Simulation summary

Cd3ZnS3Se [R3m]
functional: PBE
bulk elastic modulus: 55 GPa

wurtzite InAs [P63mc]
functional: PBEsol
bulk elastic modulus: 56 GPa
expt.: InAs (F-43m): bulk modulus 58 GPa

C15 HfZn2 [Fd-3m]
functional: PBE
bulk elastic modulus: 111 GPa

La2FeCoO6 [P-1]
functional: MACE-MPA-0 (machine-learned potential)
bulk elastic modulus: 131 GPa

HfZr [R-3m]
functional: PBE
bulk elastic modulus: 102 GPa

ZnO [F-43m]
functional: LDA
bulk elastic modulus: 162 GPa
expt.: ZnO (wurtzite, P63mc): bulk modulus 142.6 GPa (x-ray diffraction under pressure)

Al4P2AsSb [Cm]
functional: GFN1-xTB (tight binding)
bulk elastic modulus: 70 GPa

Li2NiSiO4 [Fmm2]
functional: rigid-ion Morse (force field)
remark: doubtful: it relaxed to a cell whose proportions differ from the given one's by over 8%
bulk elastic modulus: 123 GPa